Calculated properties

GeSi7 (P-43m), -2% uniaxial strain along [111] by PBE (remark: without LO-TO splitting) → top optical phonon 503 cm-1
TiNbW2Co8 (P3m1), +2.25% biaxial strain in the (11-20) plane by PBEsol → net moment 0.18 μB/atom
Si2GeSn (No. 6) by PBE → lowest optical phonon at the zone centre (negative if imaginary) 41.75 cm⁻¹
TaBiBa2O6 (No. 148), -0.8% biaxial strain parallel to (0001) by PBEsol (remark: without LO-TO splitting) → top optical phonon 771 cm-1
Ga3B2P3Sb2 (No. 160) by PBE (remark: doubtful: the k-mesh, or the interpolation on it, may be too coarse) → density of states within about 0.2 eV of the Fermi level 0.109 states/eV per atom
WTa (No. 65), -3.6% biaxial strain in (100), no Poisson relaxation by PBE (remark: without LO-TO splitting) → top optical phonon 226 cm-1
NbTaN2 (No. 187) by PET-MAD-S 1.6 (machine-learned potential) → elastic constant C44 212.3 GPa
PtNi (No. 3) by LDA → density of states within about 0.2 eV of the Fermi level 1.664 states/eV per atom, spin polarisation near the Fermi level -56.29 %, largest spin moment on one atom 0.822 μB; vs measured: Ni0.5Pt0.5 (alloy, Fm-3m): ordered moment 0.28 μB (for Ni, magnetic diffuse neutron scattering)
NbHfSr2O6 (No. 123) by SevenNet-l3i5 (machine-learned potential) → volume 14.0 Å³/atom
LaAs (P63/mmc), started as wurtzite by PBE → volume 36.2 Å³/atom; vs measured: LaAs (Fm-3m): volume 28.72 Å³/atom (diffraction)
MoW2N3 (No. 187), +1% biaxial strain parallel to (0001) by PBEsol → density of states within about 0.2 eV of the Fermi level 0.534 states/eV per atom, energy relative to the unstrained cell 4.257 meV/atom, mean in-plane stress, positive in tension 6.656 GPa
MgPb (Pmma), +1% uniaxial strain along [010] by PET-OMat-S (machine-learned potential) → volume 26.6 Å³/atom